Calculated properties

GGA-PBE gives zinc blende Sn$_{0.5}$Ge$_{0.5}$ (remark: doubtful) a density of states N(E) averaged over approximately E$_F$ ± 0.2 eV of 0.055 states/eV per atom.
GGA-PBEsol predicts that SrGaGeH (space group P3m1) has a cell length a of 4.198 Å, a c lattice constant of 4.856 Å, a ρ of 5.176 g/cm3, a nearest-neighbor distance averaged over all atoms of 2.110 Å, a shortest bond length from H to its first coordination sphere of 1.746 Å and a first-shell H bond distance (max.) of 1.746 Å.
r²SCAN predicts that MoGeSi (space group P4/nmm) has a basal-plane resistivity scaling figure of merit (ρ$_{0λ}$) of 69.17 10⁻¹⁶ Ω m², a ρλ product along [001] of 53.27 10⁻¹⁶ Ω m², a Voigt-Reuss-Hill Poisson ratio ν$_{VRH}$ of 0.162, a longitudinal sound speed in the polycrystalline material of 7.394 km s⁻¹, a polycrystalline transverse sound velocity of 4.697 km s⁻¹ and a Debye temperature from elastic constants of 634.9 K.
GGA-PBEsol predicts that KAg$_3$Br$_4$ (space group Pm$\bar{3}$m) has a bulk modulus of 39 GPa.
GGA-PBEsol predicts that CoNiSi$_2$ (space group P4/mmm) has an E$_f$ of -0.5 eV atom⁻¹.
rSCAN gives rock-salt SrSe (space group Fm-3m) an electron effective mass of 0.39 m₀.
GGA-PBEsol predicts that ordered Ga$_{0.5}$Al$_{0.5}$N (space group P4/mmm) (+2.4% biaxial strain in the (001) plane, other dimensions held) has a nearest-neighbor distance averaged over all atoms of 2.071 Å, a shortest bond length from Ga to its first coordination sphere of 2.071 Å and a first-shell Ga bond distance (max.) of 2.119 Å.
Experiment gives Li3Sb (Fm-3m) a smallest direct gap of 3.1 eV (film, optical). GW (G0W0 from PBE) gives Li3Sb (space group Fm-3m) (-2.25% uniaxial strain along [111]) a calculated smallest direct gap of 3.235 eV.
In experiments on LiZnN (F-43m) at ambient pressure, the volume is 9.67 Å³/atom (diffraction). PET-MAD-S 1.6 (machine-learned potential) gives LiZnN (space group F-43m) (at 5 GPa) an average volume per atom of 9 Å³ per atom.
PET-OMAD-S (machine-learned potential) predicts that Mg2ZnTe3 (space group I-4m2) has a polycrystalline shear modulus in the Voigt-Reuss-Hill approximation of 14.16 GPa, an isotropic Young's modulus in the Voigt–Reuss–Hill (VRH) scheme of 37.86 GPa, a single-crystal elastic constant C11 of 61.34 GPa, a single-crystal elastic constant C12 of 21.06 GPa, a single-crystal elastic constant C13 of 32.67 GPa and a single-crystal elastic constant C33 of 52.36 GPa.
r²SCAN gives SrMgSi (space group P$\bar{6}$m2) (remark: without LO-TO splitting) a top zone-centre optical mode of 340 1/cm.
GGA-PBEsol gives delafossite CuGaO$_2$ (space group R$\bar{3}$m) (+3.6% uniaxial strain along [0001], other dimensions held) (remark: doubtful) a direction-averaged hole mass m$_h$ (harmonic mean) of 1.069 m₀.
MACE-MPA-0 (machine-learned potential) predicts that La$_3$YN (space group Pm$\bar{3}$m) has an average volume per atom of 29 Å³ per atom.
GGA-PBE predicts that WNbC$_2$ (space group Imm2) has an average volume per atom of 11 Å³ per atom.
GGA-PBEsol predicts that NbWC (space group P4/nmm) has an E$_f$ of -0.4 eV atom⁻¹.
GGA-PBE gives Sn$_3$PbTe$_4$ (space group Pm$\bar{3}$m) an average volume per atom of 33 Å³ per atom.